Computed values

crystal	space group	system	theory	remark	result	expt.
TiTaFeCo	F-43m	(110) face, film 8.4 angstroms in thickness	LDA	-	mean density of states in a window of roughly ±0.2 eV centred on E_F 1.032 states/eV per atom; largest atomic spin magnetic moment 0.002 μB	-
cesium metavanadate	Pbcm	-	HSEsol	-	calculated energy gap 4.58 eV	optical gap 3.4 eV (absorption edge, approximate)
Rh7In3	P-1	neutral In vacancy (next to 12 Rh), 30-atom cell	HSE	-	mean density of states in a window of roughly ±0.4 eV centred on E_F 0.699 states/eV per atom	-
mercuric oxide	P3_221	Sb dopant on a Hg site (Sb_{Hg}), sublattice concentration 1/12	r2SCAN+rVV10	-	unit cell dimension a 3.536 Å; lattice constant c 8.759 Å	-
Hf2PdCu2	P4/mbm	(100) face, film 3.4 angstroms in thickness	r2SCAN+D3(BJ)-ATM	-	calculated energy gap 0.00 eV	-
PtPdNi2	R-3m	-	GGA-PBEsol	-	magnetic moment per atom 0.39 Bohr magnetons per atom	-
alpha-strontium metatantalate	-	Re dopant on a Ta site (Re_{Ta}), sublattice concentration 1/8	GGA-PBEsol	-	total magnetic moment per cell 2 μB	-
YbCu2	P6_3/mmc	Pd dopant on a Cu site (Pd_{Cu}) (site 1 of 2), sublattice concentration 1/24	HSE	doubtful	mean density of states in a window of roughly ±0.4 eV centred on E_F 0.403 states/eV per atom	-
TaVRuAl	F-43m	(110) face, film 8.7 angstroms in thickness	LDA	doubtful: it includes the strain energy of another functional's geometry	specific surface energy 2.56 J m-2	-
SrZrPt2	P4/mmm	(110) face, film 12.0 angstroms in thickness	HSE	doubtful: it includes the strain energy of another functional's geometry	specific surface energy 0.89 J m-2	-
zircon-type scandium vanadate	I4_1/amd	Te dopant on a Sc site (Te_{Sc}), sublattice concentration 1/8	CAM-B3LYP	-	calculated largest energy gap near the Fermi level 5.883 eV; calculated electronic gap between occupied and empty levels 5.883 eV; total magnetic moment per cell 1 μB; largest atomic spin magnetic moment 0.738 μB	undoped ScVO4 (I41/amd): optical gap 3.49 eV (77 K, lowest band of the luminescence excitation spectrum)
Hf6AlInP2	Amm2	-	r²SCAN	-	mean atomic volume 20.2 A^3/atom	-
BaAuZnIn	R3m	-	r2SCAN+SOC	-	mean density of states in a window of roughly ±0.4 eV centred on E_F 0.631 states/eV per atom	-
Ti4IrCu	P4/mmm	(110) face, film 8.5 angstroms in thickness	MGGAC	-	calculated energy gap 0.00 eV	-
In2GaAlN4	P-42m	neutral Al antisite on the In site (Al_{In}), supercell of 32 atoms	B3PW91	-	calculated largest energy gap near the Fermi level 2.337 eV; calculated electronic gap between occupied and empty levels 2.337 eV	-
Co2NiAg	I4/mmm	(100) face, film 5.4 angstroms in thickness	GGA-PBEsol	-	average nearest-neighbor distance 2.491 Å; slab thickness between the outermost nuclei 3.938 Å; minimum nearest-neighbour distance 2.437 Å	-